## In4Se3 (space group Pnnm, orthorhombic), +2.4% biaxial strain in the (001) plane
PBE results
remark: doubtful: the gap is so narrow that the bands may be crossed or inverted
theoretical E_g: 0.11 eV
experiment: unstrained In4Se3 (Pnnm): band gap = 0.62 eV (optical measurement)

## ZrCu2Au (space group Fm-3m, cubic)
PBEsol results
bulk modulus B: 167 GPa

## Heusler MgNi2In
PBEsol results
volume: 14.3 Å³/atom

## Ba2SrTi3O9 (space group Pmm2, orthorhombic), -1% uniaxial strain along [010]
PBE results
lowest ω_opt(Γ) (< 0 if imaginary): -100.6 cm-1

## Al6As5Sb (space group P3m1, trigonal), +0.5% biaxial strain in the (0001) plane
PBE results
lattice strain perpendicular to the (0001) planes: -0.245 %

## AgInTe2 (space group P-4m2, tetragonal)
AM05 results
remark: doubtful: it includes the strain energy of another functional's geometry
ΔE relative to I-42d: 8.61 meV/atom

## AuPb4 (space group Ccce, orthorhombic), +3.6% shear strain between [100] and [001]
PBEsol results
average distance from each atom to its closest neighbor: 2.931 Å
shortest Au–neighbor distance in the first coordination shell: 2.915 Å
distance from gold to the furthest atom in its first coordination sphere: 3.023 Å

## WTi2VSi4 (space group Pmm2)
AM05 results
electronic density of states near the Fermi level (within about 0.2 eV): 0.514 states/eV per atom

## KTlI2 (space group P4/mmm, tetragonal)
PBE results
remark: doubtful
CBM effective mass: 0.29 m0

## B2 WMo
EAM (force field) results
remark: without LO-TO splitting
highest phonon wavenumber at q = 0 (without LO–TO splitting): 196 cm-1

## Pb2SrCl6 (space group I4/mmm, tetragonal), on the lattice of Pb2CaCl6
HSE06@PBE results
theoretical E_g^dir: 4.093 eV

## Ga3NPAs (space group P3m1, trigonal)
LDA results
remark: doubtful: it includes the strain energy of another functional's geometry
formation energy from the elements: -0.20 eV per atom